Calculated properties

CsAcTe₂ (P6₃/mmc) by DFT-PBEsol => average volume per atom 44 Å^3/atom
bismuth chromite (BiCrO₃) (R3c) by DFT-PBEsol (remark: not the ground state) => largest local magnetic moment (spin contribution) 2.743 μ_B; vs measured: BiCrO3 (monoclinic distorted perovskite, C2/c): ordered moment = 2.55 μB (powder, for Cr, neutron diffraction)
CaS₂C₂O₆F₆ (R-3), ε_biax = -1.2% in the (0001) plane by rev-vdW-DF2 (remark: doubtful: the pseudopotential, basis or grid may have caused an error) => average volume per atom 15 Å^3/atom
Na₂Fe₂OSe₂ (I4/mmm), ferromagnetic alignment by DFT-PBEsol => electronic DOS in a window of about ±0.4 eV centered on the Fermi energy 0.603 states/eV per atom, spin polarization near the Fermi level -38.98 %, largest local magnetic moment (spin contribution) 3.250 μ_B; vs measured: Na2Fe2OSe2 (I4/mmm): ordered moment = 3 μB (powder, for Fe, 57Fe Mössbauer hyperfine field extrapolated to 0 K)
LiSc₄Co₂ (R-3m) by DFT-r2SCAN (remark: doubtful: it relaxed to a cell whose proportions differ from the given one's by over 8%) => C33 120.8 GPa, C44 30.35 GPa, Hill-averaged Poisson ratio 0.364, polycrystalline longitudinal sound velocity 5.221 km s⁻¹, polycrystalline transverse sound velocity 2.415 km s⁻¹, elastic-constant Debye temperature TD 310.0 K
Mg₂CdS₂Te (Cmc2₁) by PET-OMAD-S+D3(BJ) (machine-learned potential) => average volume per atom 25 Å^3/atom
TlCdCrI₆ (P312) by rSCAN (remark: doubtful: it includes the strain energy of another functional's geometry) => formation energy -0.8 eV/atom
MnFe₂Al₃ (Cmmm), with the lattice vectors of MnFe₂Ga₃ by PBEsol+DMFT => maximum long-time d-shell magnetic moment in the paramagnetic phase 2.517 μ_B, max. instantaneous d moment 2.910 μ_B
Sr2ZrSnO6 (Pmm2) by r²SCAN+rVV10 => electron band mass 0.37 m0
Ni₈N (Fm-3m) by rMS-RPBEl => net magnetic moment μ 0.4 μB/atom
CsKTeSe (P3m1), under uniaxial strain of -1.2% in the [11-20] direction by DFT-r2SCAN => electron band mass 0.37 m0
dicobalt boride (Co₂B) (I4/mcm), under uniaxial strain of +1% in the [110] direction by PBEsol+SOC => net magnetic moment μ 0.6 μB/atom; vs measured: unstrained Co2B (I4/mcm): saturation moment per atom = 0.507 μB (printed per 3d atom)
ZrCo₇ (Fm-3m), with the lattice vectors of ZrIr₇ by PET-OMat-S (machine-learned potential) => bulk elastic modulus 30 GPa
Ba₂Ag₂Te₂Se (C2/m) by r²SCAN+D3(BJ) (remark: doubtful: it includes the strain energy of another functional's geometry) => formation energy -1.3 eV/atom
MgNi₂ (Pnma) by DFT-r2SCAN => mass per unit volume 6.361 g/cm3, mean distance to the closest neighbouring atom 2.478 Å, a-axis length 5.143 Å, b 3.742 Å, c 7.688 Å, average nearest-neighbor distance at the 12-coordinate Ni site 2.586 Å
Cd₃HgS₂Te₂ (R3m) by WC => formation energy -0.4 eV/atom